[GGA-PBEsol] α-Zr2N2S, -1% (0001) biaxial strain: unit-cell parameter a = 3.557 Å, unit cell dimension c = 6.422 Å, mass density = 5.723 g/cm3, average nearest-neighbor distance = 2.241 Å, min. N–1NN distance = 2.104 Å, longest N–X distance (X = first-shell neighbor) = 2.186 Å [experimental value: unstrained Zr2N2S (P-3m1): a = 3.605, c = 6.412 Å (diffraction)]
[GGA-PBEsol] AlB2-type ZrB2 in P6/mmm, at 5 GPa: unit-cell parameter a = 3.135 Å, unit cell dimension c = 3.483 Å, mass density = 6.320 g/cm3, average nearest-neighbor distance = 2.044 Å, min. B–1NN distance = 1.810 Å, longest B–X distance (X = first-shell neighbor) = 1.810 Å [experimental value: ZrB2 (AlB2 type, P6/mmm) at ambient pressure: a = 3.17 Å, density 6.09 g/cm³ (X-ray density)]
[GGA-PBEsol] Li2ZrN2 in P-3m1, no. 164, under uniaxial strain of +1% in the [11-20] direction: unit-cell parameter a = 3.263 Å, unit cell dimension c = 5.407 Å, mass density = 4.409 g/cm3, average nearest-neighbor distance = 2.100 Å, min. N–1NN distance = 2.067 Å, longest N–X distance (X = first-shell neighbor) = 2.243 Å [experimental value: unstrained Li2ZrN2 (P-3m1): a = 3.285, c = 5.461 Å (powder diffraction)]
[GGA-PBEsol] Na2Te in Fm-3m, no. 225: unit-cell parameter a = 7.255 Å, mass density = 3.020 g/cm3, average nearest-neighbor distance = 3.141 Å, min. Te–1NN distance = 3.141 Å, longest Te–X distance (X = first-shell neighbor) = 3.141 Å [experimental value: a = 7.31 Å (fluorite, X-ray diffraction), density 2.9 g/cm³]
[GGA-PBEsol] ordered ZnS0.5Te0.5 in P-4m2, no. 115, +3.6% (001) biaxial strain: unit-cell parameter a = 4.197 Å, unit cell dimension c = 5.436 Å, mass density = 5.036 g/cm3, average nearest-neighbor distance = 2.455 Å, min. Te–1NN distance = 2.604 Å, longest Te–X distance (X = first-shell neighbor) = 2.604 Å
[GGA-PBEsol] ScGaAl2N4 in P-42m, no. 111, +1.2% (001) biaxial strain: unit-cell parameter a = 4.565 Å, unit cell dimension c = 4.493 Å, mass density = 3.985 g/cm3, average nearest-neighbor distance = 1.944 Å, min. Al–1NN distance = 1.920 Å, longest Al–X distance (X = first-shell neighbor) = 1.920 Å
[r²SCAN] β1-Cu3Al in Fm-3m, at 20 GPa: unit-cell parameter a = 5.585 Å, mass density = 8.298 g/cm3, average nearest-neighbor distance = 2.418 Å, min. Al–1NN distance = 2.418 Å, longest Al–X distance (X = first-shell neighbor) = 2.418 Å, volumetric strain = -9.861 % [experimental value: Cu3Al (β1, BiF3 type, Fm-3m) at ambient pressure: a = 5.84 Å (listed for 300-600 C)]
[GGA-PBEsol] B32 LiAl, under uniaxial strain of -3% in the [111] direction: unit-cell parameter a = 6.269 Å, mass density = 1.830 g/cm3, average nearest-neighbor distance = 2.648 Å, min. Li–1NN distance = 2.636 Å, longest Li–X distance (X = first-shell neighbor) = 2.741 Å, mean strain normal to the load axis = 0.291 % [experimental value: unstrained LiAl (cubic, Fd-3m): a = 6.373 Å; unstrained LiAl (δ, cubic, Fd-3m): density 1.725 g/cm³]
[GGA-PBEsol] TaWMo in I4mm, no. 107: unit-cell parameter a = 3.177 Å, unit cell dimension c = 9.578 Å, mass density = 15.83 g/cm3, average nearest-neighbor distance = 2.733 Å
[GGA-PBEsol] CaMg2Bi2 in P-3m1, no. 164: unit-cell parameter a = 4.733 Å, unit cell dimension c = 7.597 Å, mass density = 5.707 g/cm3, average nearest-neighbor distance = 2.987 Å, min. Ca–1NN distance = 3.275 Å, longest Ca–X distance (X = first-shell neighbor) = 3.275 Å [experimental value: a = 4.733, c = 7.678 Å (CaAl2Si2 type, trigonal, 300 K, neutron powder diffraction), density 5.8 g/cm³ (Al2CaSi2 type, direct density measurement)]
[GGA-PBEsol] rock-salt RbH in Fm-3m: unit-cell parameter a = 5.927 Å, mass density = 2.759 g/cm3, average nearest-neighbor distance = 2.963 Å, average distance from Rb to its 6 nearest neighbors = 2.963 Å [experimental value: a = 6.04 Å (NaCl type (B1)), density 2.6 g/cm³ (cubic, 298 K)]
[GGA-PBEsol] rocksalt SrS, +3% (111) biaxial strain: unit-cell parameter a = 6.040 Å, mass density = 3.615 g/cm3, average nearest-neighbor distance = 3.020 Å, min. S–1NN distance = 3.020 Å, longest S–X distance (X = first-shell neighbor) = 3.020 Å, lattice strain Δd/d0 of the (111) planes = -2.486 % [experimental value: unstrained SrS (Fm-3m): a = 6.02 Å (298 K), density 3.643 g/cm³]